Computed values

Crystal, Space group, System, Theory, Remark, Result, observed
LuNaSSe, I41md, -, HSE06@PBE, -, theoretical smallest direct gap 2.915 eV, -
FeB-type titanium monosilicide, Pnma, "(010) surface plane, 5.4 Å thick film", RPBE, -, density of electronic states g(E) within roughly 0.2 eV on either side of the Fermi level 0.588 states/eV per atom, -
orthorhombic lanthanum scandate, Pnma, -, SevenNet-l3i5 (machine-learned potential), -, volume per atom 13.6 Å^3/atom, volume 13.31 Å³/atom (diffraction)
TiAg, P4/nmm, -, DFT (r2SCAN), -, density of electronic states g(E) within roughly 0.2 eV on either side of the Fermi level 0.368 states/eV per atom, -
AgSe, F-43m, "(110) surface plane, 6.2 Å thick film", CHGNet 0.3.0 (machine-learned potential), -, surface formation energy 0.16 J/m2, -
ordered Mg0.5Cd0.25Zn0.25O, P4mm, "(110) surface plane, 6.6 Å thick film", DFT-PBEsol, -, mean nearest-neighbor separation 2.101 Å; extent of the slab's atomic coordinates along the surface normal 4.806 Å; minimum atomic pair distance r_min 2.037 Å, -
AuAg9In2, Cmmm, -, DFT (r2SCAN), -, ΔEf -0.05 eV atom⁻¹, -
ordered Mg0.625Zn0.375, Amm2, -, DFT (r2SCAN), -, theoretical bandgap energy 0.00 eV, -
SnGe4Si7, P1, "neutral Sn-on-Si antisite (site 1 of 7), 24-atom cell, from the pure elements", r2SCAN+SOC, doubtful: it includes the strain energy of another functional's geometry, defect formation enthalpy ΔHf 0.52 eV, -
gamma-CuBr, F-43m, -, PBE0, -, theoretical largest gap near EF 2.858 eV; theoretical energy gap between occupied and unoccupied states 2.858 eV, "band gap 3.08 eV (γ, cubic, direct, at low temperature)"
SrPdCdGa2, P4/nmm, "(100) surface plane, 6.6 Å thick film", DFT-PBE, -, electron work function 3.51 eV, -
Hf2N2S, P63/mmc, "Si_N, sublattice concentration 1/12", DFT-PBE, -, unit cell dimension a 3.659 Å; c-axis length 12.87 Å; average distance from the dopant site to its 4 nearest neighbors 2.531 Å; change in average atomic volume 4.469 %, -